Computed values

We ran DFT (PBE) on Li8PbO6 (R-3) and found that its ρ is 4.17 g/cm³, its decomposition energy (negative if stable) is 4 meV/atom and its cohesive energy is 4.00 eV/atom.
We ran r²SCAN+rVV10 on MnBr2 (P-1) and found that its calculated direct band gap is 3.03 eV. Measurements on MnBr2 (P-3m1) find a band gap of 5.1 eV (film, 2 layers, 1.7 K, scanning tunnelling spectroscopy).